Formula; Space group; Case; experimental value; Method; Volume [Å³ per atom]
hexagonal SiO2; P6322, #182; -1.2% isotropic strain within the (10-10) plane; unstrained SiO2 (P3121): volume 12.58 Å³/atom (diffraction); non-SCC DFTB (tight binding); 14.5
tetragonal lead silicide (Pb3Si); P-4m2, #115; -; -; DFT (r2SCAN); 35.7